First-principles data

* Sc3InN4 (P-43m), -0.5% biaxial strain in the (111) plane: DFT-PBE electron effective mass 0.32 m_e
* TiSiN2O (P21): DFT-r2SCAN V/N 14.1 Å3/atom
* TiPtS4 (P2/m): PBE+D3(BJ) V/N 18.2 Å3/atom
* Pd3Ni4Ge4Si (I4mm): DFT-PBEsol V/N 13.5 Å3/atom
* RuNiSi4 (R-3m), at 6 GPa: AM05 electronic DOS in a window of about ±0.2 eV centered on the Fermi energy 0.326 states/eV per atom
* Ca2FeSbO6 (P21/m), +4.5% biaxial strain in the (100) plane, other dimensions held: DFT-PBE (remark: not the ground state) mean nearest-neighbor separation 2.123 angstrom, shortest Sb nearest-neighbour distance 2.013 angstrom, maximum distance from Sb to its first-shell neighbors 2.117 angstrom
* Au3AgCu4Sn4 (Amm2): revPBE electronic DOS in a window of about ±0.4 eV centered on the Fermi energy 0.317 states/eV per atom
* Pt2S3Se (P3m1): PBE+D3(BJ) heat of formation -0.41 eV per atom
* ThCu4Al8 (I4/mmm): PET-OMat-S (machine-learned potential) stiffness matrix element C44 51.55 GPa, ν_VRH 0.276, longitudinal acoustic velocity (polycrystalline average) 5.479 km s⁻¹, polycrystalline shear wave velocity 3.049 km s⁻¹, elastic Debye temperature θD 403.6 K
* Nb4As2O (P-6m2), on the lattice of Nb4P2O: DFT-PBEsol electronic DOS in a window of about ±0.2 eV centered on the Fermi energy 0.410 states/eV per atom
* Li3Au (Fm-3m): PET-OMat-S (machine-learned potential) arithmetic mean of the Voigt and Reuss shear moduli 9.69 GPa, E_Hill 26.60 GPa, stiffness matrix element C11 36.55 GPa, stiffness matrix element C12 33.74 GPa, stiffness matrix element C44 25.95 GPa, ν_VRH 0.372
* tetragonal rutile stannic oxide, +1.2% biaxial strain in the (001) plane: DFT-PBEsol εzz (z normal to the (001) plane) -0.802 %
* NaCl-type hafnium monocarbide, -1% biaxial strain in the (001) plane: DFT-PBEsol electronic DOS in a window of about ±0.2 eV centered on the Fermi energy 0.143 states/eV per atom, E_strained − E_unstrained 4.768 meV/atom, average in-plane stress (tensile positive) -6.450 GPa
* Mn2PAsS6, isolated sheet: DFT-r2SCAN largest atomic spin magnetic moment 3.608 Bohr magnetons
* Ag3SbAs2Cl2 (Fmm2), at 3 GPa: RPBE (remark: doubtful) electronic DOS in a window of about ±0.2 eV centered on the Fermi energy 0.260 states/eV per atom
* VCo2PdSi2 (P21/m): DFT-PBEsol heat of formation -0.61 eV per atom
* Ti5MnSn5 (Immm): DFT-PBE calculated band gap on the k-point mesh, which may exceed the true gap (0 if below 0.1 eV) 0.00 eV
* hexagonal diamond elemental silicon (P63/mmc), -1.5% biaxial strain in the (0001) plane: revPBE (remark: without LO-TO splitting) maximum zone-center phonon frequency (no LO-TO splitting) 509 cm-1 [experiment: unstrained Si (4-layer polytype, P63/mmc): highest zone-centre phonon = 516 cm⁻¹ (powder, Raman at room temperature)]
* V4GaSe8 (F-43m), on the lattice of V4GaS8: DFT-r2SCAN mean nearest-neighbor separation 2.339 angstrom, average first-shell bond length around the Se site 2.442 angstrom
* Li2NbSbO6 (R3): DFT (LDA) calculated lowest direct bandgap 2.876 eV
* WMo3S4Se4 (Pm): GFN1-xTB (tight binding) (remark: doubtful: it relaxed to a cell whose proportions differ from the given one's by over 8%) V/N 18.6 Å3/atom
* NaLaTi2O6 (sodium lanthanum titanate) (P4/mmm), +1.2% uniaxial strain along [010]: DFT-PBEsol a-axis lattice constant 3.873 angstrom, c-axis length 7.776 angstrom, density ρ 5.035 g cm⁻³, mean nearest-neighbor separation 2.074 angstrom, shortest La nearest-neighbour distance 2.640 angstrom, maximum distance from La to its first-shell neighbors 2.759 angstrom
* BaPbSn2O6 (P4/mmm), -3% uniaxial strain along [110]: DFT-PBE average transverse strain 0.794 %
* Cu2CdPbO4 (P4mm): DFT-PBEsol calculated energy gap 0.00 eV
* TiS (P63/mmc), -1% uniaxial strain along [0001]: DFT (LDA) electronic DOS in a window of about ±0.2 eV centered on the Fermi energy 0.603 states/eV per atom, average vF 2.930 10⁵ m/s, E_strained − E_unstrained 1.272 meV/atom, σ_uniaxial (tensile > 0) -2.666 GPa
* ScAlO3 (scandium orthoaluminate) (R3c), at 6 GPa: MACE-MPA-0 (machine-learned potential) (remark: without LO-TO splitting) maximum zone-center phonon frequency (no LO-TO splitting) 728 cm-1
* ZnSe (zinc(II) selenide), +2% uniaxial strain along [111], other dimensions held: Stillinger-Weber (force field) E_strained − E_unstrained 3.018 meV/atom, σ_uniaxial (tensile > 0) 2.166 GPa
* Zn3PbSSe2Te (Pm): DFT-PBE (remark: doubtful) hole effective mass mh* harmonically averaged over directions 0.688 m_e
* Ru2CuAl (Pmn21): DFT-PBEsol electronic DOS in a window of about ±0.2 eV centered on the Fermi energy 0.931 states/eV per atom
* Mg2SSe (R-3m), -2.4% biaxial strain in the (11-20) plane: PET-OMat-S (machine-learned potential) lowest zone-center optical phonon frequency (negative if imaginary) 131.6 cm-1
* La2PbS4 (I-42d), +3% uniaxial strain along [110]: PET-MAD-S 1.6+D3(BJ) (machine-learned potential) E_strained − E_unstrained 2.921 meV/atom, σ_uniaxial (tensile > 0) 1.004 GPa
* ferroelectric lithium metatantalate (R3c): PW91 V/N 10.9 Å3/atom [experiment: volume = 10.56 Å³/atom (diffraction)]